According to r2SCAN, tetragonal TaSbRh6 [P4/mmm, #123] (2 + 2 superlattice) has an atomic volume of 15 Å3/atom. According to PET-OMat-S (machine-learned potential), hexagonal MnAl2Ge [P6_3/mmc, #194] has an atomic volume of 15 Å3/atom. At the PBEsol level, trigonal ZnCoPd6 [P-3m1, #164] (2 + 2 superlattice) shows an atomic volume of 14 Å3/atom. According to rev-vdW-DF2, rock salt zirconium carbide [Fm-3m, #225] has an atomic volume of 13 Å3/atom. When it is measured, the volume is 12.98 Å³/atom (298 K, diffraction). According to r2SCAN, TiGeO4 [I41/a] has an atomic volume of 9 Å3/atom. At the r2SCAN+D4 level, tetragonal lithium metathioborate [I-42d, #122] shows an atomic volume of 15 Å3/atom. According to PBEsol, orthorhombic Co3Ni3Cu2 [Pmm2, #25] (1 + 1 superlattice) has an atomic volume of 11 Å3/atom. According to MACE-MPA-0 (machine-learned potential), HfZrNi4Si4 [Cmme] (2 + 2 superlattice) has an atomic volume of 14 Å3/atom.